Computed values

Formula; Symmetry; Case; measured; Functional; Calculated E_g^dir [eV]
2H-copper gallium oxide; P63/mmc; biaxially strained by +1.6% in the (0001) plane; CuGaO2 (Pna21): optical gap 1.47 eV (at an unstated temperature, by diffuse reflectance, on a powder); GLLB-SC; 2.584
InGa2AlSe4; P3m1; biaxially strained by +1% in the (0001) plane; -; LDA; 0.460